Computed values

When the (11-20) face of Ge4Si3C in P3m1, trigonal (5.7 Å thick film) is calculated with DFT-PBE, the mean distance to the closest neighbouring atom is 2.236 Å, the extent of the slab's atomic coordinates along the surface normal is 4.688 Å and the minimum distance between any two atoms is 1.574 Å.

We ran RPBE on P substituting for O (site 6 of 6) in HfZr3O8 in Pmm2 (1 in 16) (remark: doubtful: the moment doesn't fit the electron count, so bands are partly filled on this k-mesh) and found that its cell spin magnetic moment is 0.778 μB and its largest local spin magnetic moment μ_spin is 0.189 μB.

When the (001) face of AlTaO4 in C2/m, monoclinic (6.2 Å thick film) is calculated with DFT-PBE, the electron affinity (EA) is 2.38 eV.

When the (100) face of Si2CGe in Pmn21, orthorhombic (5.1 Å thick film) is calculated with DFT (LDA), the DOS within ~0.2 eV of EF is 0.447 states/eV per atom.

We ran PBE+D3(BJ) on a sheet of ordered In0.5Ga0.5Se in P-3m1, trigonal (2-layer-thick film) and found that its valence band maximum below the vacuum level is 5.48 eV.

When the (010) face of SrSO3 in P21/m, monoclinic (13.1 Å thick film) is calculated with HSE06@PBE, the electron affinity (EA) is 1.41 eV.

We ran DFT-PBE on SnGe in F-43m and found that its atomic volume is 30.2 A^3/atom.

We ran DFT-PBE on the (100) face of PdNiSi2 in Pmn21, orthorhombic (10.2 Å thick film) and found that its DOS within ~0.2 eV of EF is 0.394 states/eV per atom.

When ordered Mg0.5Zn0.5Se in P63mc, hexagonal is calculated with DFT-HSE06, the calculated VBM–CBM gap is 2.64 eV.

We ran HSE06@PBE on the (11-20) surface of LiAgF2 in P63/mmc (7.3 Å film) and found that its valence band maximum below the vacuum level is 7.73 eV.

When As substituting for Se (site 2 of 2) in 3R-MoSe2 in R3m (1 in 24) is calculated with DFT (LDA) (remark: doubtful: it includes the strain energy of another functional's geometry), the substitutional energy is 1.39 eV.

We ran PET-OMAD-S (machine-learned potential) on the (100) face of ordered Hf0.5Zr0.5N in Pmmn, orthorhombic (6.3 Å thick film) and found that its surface energy σ is 2.50 J/m².

We ran mBJ on Li4Ga2AlInO8 in C2, monoclinic and found that its hole effective mass (harmonic mean over directions) is 2.148 m_0.

Experimentally, GeSe (Pnma) has an electron affinity of 4.27 eV (ionisation energy less the band gap). When a sheet of alpha-GeSe in Pnma (3 layers) is calculated with DFT-r2SCAN, the electron affinity (EA) is 3.62 eV.

We ran PBE+D3(BJ) on TiSnS4 in C2/m, monoclinic and found that its unit-cell parameter a is 12.69 Å, its b is 3.522 Å, its cell parameter along the c axis is 6.242 Å, its density is 3.987 g/cm³, its mean distance to the closest neighbouring atom is 2.467 Å and its conventional unit cell angle β is 118.3 °.

Measurements on BiTeCl (P63mc) find a band gap of 0.7 eV (polar hexagonal layered, optical spectroscopy). We ran HSEsol on BiTeCl in P63mc and found that its calculated VBM–CBM gap is 1.66 eV.